Computed values

PBE gives MnTe (space group Fm-3m) (+0.5% biaxial strain in the (111) plane) (remark: not the ground state) a volume of 25.1 Å³ per atom. Measurements on unstrained MnTe (P63/mmc) find a volume of 25.08 Å³/atom (diffraction).